Simulation summary

PBE predicts that cubic La4Mg3Zn (No. 229) has a bulk modulus B of 36 GPa. LAK predicts that the (100) face of monoclinic HfZrO4 (No. 4) (slab thickness = 10.1 Å) has an ionisation energy of 7.46 eV. PET-OMat-S (machine-learned potential) gives carbon on the boron site in tetragonal Mo3B2 (No. 127) (sublattice concentration 1/12) a ΔE_sub of 1.78 eV. PW91 gives the (110) surface of CrSi2 (I4/mmm) (10.9 Å film) (remark: doubtful) an electron work function of 4.17 eV. As measured, CrSi2 (P6222) has a work function of 3.78 eV. PET-OMAD-S+D3(BJ) (machine-learned potential) gives hexagonal LaYCl6 (No. 174) a V/N of 24.1 Å3/atom. PBEsol gives triclinic CuC2N2S2 (No. 2) (remark: not the ground state; doubtful: the run may have ended in a false, metastable or unconverged electronic or spin state) an electronic DOS in a window of about ±0.2 eV centered on the Fermi energy of 0.492 states/eV per atom and a largest atomic spin magnetic moment of 0.000 μB. Measurements on it find an ordered moment of 0.3 μB (triclinic chain structure, for Cu, 1.4 K, powder neutron diffraction). PBEsol gives the (11-20) face of rhombohedral Ga2NP (No. 160) (slab thickness = 5.3 Å) an E_surf of 0.80 J m⁻². r2SCAN+rVV10 predicts that monoclinic Sn2Pt2S3Se5 (No. 6) (remark: doubtful) has a me* of 0.78 m₀.